Computed values

Compound & Space group & System & Method & Result & experiment \\
\hline
Sr2MnRhO6 & No. 36 & - & r2SCAN & V/N 12.2 Å³/atom & - \\
K2CoS2 & Ibam & - & r2SCAN & magnetization M 0.00 μB/atom & - \\
CdZr2N2Cl4 & P63mc & - & r²SCAN+rVV10 & modulus of rigidity 20 GPa; elastic modulus 50 GPa & - \\
LaLu3O6 & No. 176 & - & r²SCANh & V/N 15.2 Å³/atom & - \\
BaSeF & No. 12 & - & r²SCAN+rVV10 & V/N 24.1 Å³/atom & - \\
MnCuH2 & P4/mmm & - & r2SCAN & magnetization M 0.00 μB/atom & - \\
Yb3O4Br & No. 63 & - & r²SCAN+rVV10 & V/N 16.2 Å³/atom & - \\
FeTaV2O8 & No. 44 & double counting: following, kelvin: 600 & PBEsol+DMFT at 600 K & magnetic-ion share of the DOS at whichever edge of that gap has the smaller share 43 % & - \\
BaHg(CO3)2 & No. 148 & - & HSE06 & calculated VBM–CBM gap 3.84 eV & - \\
Al2SiO2N2 & No. 11 & - & r2SCAN & calculated VBM–CBM gap 4.15 eV & Al2SiO2N2 (beta-sialon, P63/m): band gap = 5.0 eV (ceramic) \\
NaCu3Co4O12 & Im-3 & - & r2SCAN & volumetric mass density 6.14 g/cc; formation energy with respect to competing phases 35 meV per atom; cohesive energy 4.33 eV per atom; DOS at EF 0.49 per eV per atom & - \\
elpasolite Rb2NaAlF6 & Fm-3m & - & an optimally tuned hybrid (PBE-based, with a spin-orbit correction) & offset of the lowest direct gap above the band gap, calculated with the optimally tuned hybrid 0.00 eV & - \\
TlNbWO6 & No. 46 & - & HSE06 & calculated minimum vertical gap between the valence and conduction bands 4.46 eV; volumetric mass density 6.82 g/cc; formation energy with respect to competing phases -17 meV per atom & - \\
Al2O2ClF & P21/m & - & r²SCAN+rVV10 & bulk modulus 56 GPa & - \\
Mn10Fe10B19 & No. 1 & - & r2SCAN & E_form -0.35 eV per atom & - \\
CsTlO2 & No. 15 & - & r2SCAN & V/N 22.2 Å³/atom & - \\
LaAcS3 & No. 62 & - & HSE06 & calculated minimum vertical gap between the valence and conduction bands 1.95 eV & - \\
bowieite (Rh2S3) & - & - & r²SCAN+rVV10 & E_form -0.65 eV per atom & formation enthalpy = -243 kJ/mol (orthorhombic, 298 K) \\
FeNiAl2 & No. 225 & treated as non-magnetic & r2SCAN & V/N 11.5 Å³/atom & - \\
RaSrI4 & No. 123 & - & r²SCAN+rVV10 & E_form -1.95 eV per atom & - \\
Ra3Pr4O9 & No. 146 & - & r2SCAN & volumetric mass density 7.23 g/cc; formation energy with respect to competing phases 19 meV per atom & - \\
Sr2Mn2BiAs3 & No. 6 & - & r2SCAN & calculated VBM–CBM gap 0.08 eV & - \\
YbCuSb & No. 194 & - & r2SCAN & E_form -0.78 eV per atom & - \\
Eu3BrCl5 & No. 156 & - & r²SCAN+rVV10 & volumetric mass density 4.67 g/cc; formation energy with respect to competing phases 44 meV per atom; cohesive energy 4.41 eV per atom & - \\
MgPuO2(OH)4·2H2O & No. 79 & - & HSE06 & maximum magnetic moment on an individual atom 1.65 μ_B; μ_0M_s 0.15 T; energy of the lowest non-ferromagnetic order relative to the ferromagnetic state 0.0 meV per magnetic atom & - \\
γ-MoC & - & - & r2SCAN & E_form -0.14 eV per atom & formation enthalpy = -8.4 kJ/mol (simple hexagonal, 298 K) \\
Ba2SbCl & No. 62 & - & HSE06 & calculated minimum vertical gap between the valence and conduction bands 1.65 eV & - \\
MgMn3Rh4Te4 & P-4m2 & - & r2SCAN & volumetric mass density 7.90 g/cc; formation energy with respect to competing phases 62 meV per atom; cohesive energy 4.01 eV per atom; DOS at EF 0.41 per eV per atom & - \\
NaCaOs4P4 & P4/mmm & - & r²SCAN+rVV10 & E_form -0.55 eV per atom & - \\
Ir10Pd4P5 & No. 123 & treated as non-magnetic & r2SCAN & volumetric mass density 15.11 g/cc; cohesive energy 5.82 eV per atom; DOS at EF 0.70 per eV per atom & - \\
YRhGe & No. 62 & - & r²SCAN, from the Fermi surface & average plasma frequency 3.05 eV & - \\
HfNi2ZnAl4 & No. 139 & - & r2SCAN & calculated VBM–CBM gap 0.00 eV & - \\